Computed values

hexagonal Sb (antimony) [#194]
functional: LDA
remark: doubtful
density of states within about 0.4 eV of the Fermi level: 0.445 states/eV per atom

tetragonal Ta₂WMo₂ [#107], (001) in-plane biaxial strain of -1.5%
functional: WC
density of states within about 0.2 eV of the Fermi level: 0.489 states/eV per atom

tetragonal BAlN₂ [#115]
functional: PBE+D3(BJ)
volume: 8.0 Å³ per atom

orthorhombic ordered YRe₂Si₀.₅Ge₀.₅C [#38]
functional: PBE
lattice constant a: 7.376 Å
lattice constant b: 3.968 Å
lattice constant c: 10.89 Å
density: 10.91 g/cm³
mean distance to the nearest neighbour: 2.212 Å
shortest distance from Y to its first shell of neighbours: 2.740 Å

PtZrTiS₆, 2D form
functional: HSE06
calculated smallest direct gap: 2.017 eV

cuprite dicopper oxide
functional: HSE06
calculated smallest direct gap: 1.946 eV
measured: band gap 2.17 eV (0 K, direct)

rock-salt zinc(II) oxide, under uniaxial strain of +2% in the [110] direction, other dimensions fixed
functional: WC
calculated band gap: 0.74 eV
measured: unstrained ZnO (phase not stated): band gap 3.44 eV (direct, extrapolated to 0 K)

YScAlN3 [Imm2]
functional: r2SCAN+rVV10
calculated band gap: 0.93 eV

stishovite (silicon dioxide) [#136]
functional: PBE
shear modulus (Hill average): 197.1 GPa
Young's modulus (Hill average): 475.4 GPa
elastic constant C11: 385.5 GPa
elastic constant C12: 168.9 GPa
elastic constant C13: 178.3 GPa
measured: shear modulus 228 GPa (Brillouin scattering), Young's modulus 536.2 GPa (single crystal, Hill average of measured single-crystal constants), C11 453 GPa (stishovite (rutile structure), 298 K), C12 211 GPa (stishovite (rutile structure), 298 K), C13 204 GPa (stishovite, Brillouin scattering)

orthorhombic NbWC₂ [#47], at a pressure of 3 GPa
functional: PET-OMat-S (machine-learned potential)
volume: 12.0 Å³ per atom

cubic CdAu₂Sn [#216], at the lattice parameters of CdZn₂Sn
functional: PBE
remark: doubtful
density of states within about 0.2 eV of the Fermi level: 0.359 states/eV per atom

Lu4CoSn8 [Pmm2], +0.5% biaxial strain in the (001) plane
functional: r2SCAN
longest distance from Sn to its first shell of neighbours: 3.713 Å
strain normal to the (001) plane: -0.496 %

cubic Rb₂PbClF₆ [#225], at the lattice parameters of Cs₂PbClF₆
functional: TPSS
density of states within about 0.2 eV of the Fermi level: 0.930 states/eV per atom

Ga3AlN4 [P-43m], +0.8% biaxial strain in the (001) plane
functional: GFN1-xTB (tight binding)
lowest optical phonon at the zone centre (negative if imaginary): 119.9 cm⁻¹

hexagonal NiCoIn [#194], at a pressure of 8 GPa
functional: PBE
volume: 13.4 Å³ per atom

orthorhombic NbW₂Si₆ [#69], -1% [001] uniaxial strain
functional: PBEsol
density of states within about 0.2 eV of the Fermi level: 0.272 states/eV per atom
energy relative to the unstrained cell: 2.023 meV/atom
uniaxial stress, positive in tension: -4.517 GPa